Crystal	Symmetry	Case	Theory	Calculated band gap [eV]	experimental value
Mg2NiO3	Immm	-1.5% uniaxial deformation along [100]	PBEsol	1.36	-
TaIrGe	F-43m	biaxially strained by +2% in the (110) plane	HISS	1.81	unstrained TaIrGe (cubic half-Heusler (LiAlSi-type), F-43m): band gap 1.64 eV (ceramic, 300 K, UV-vis diffuse reflectance)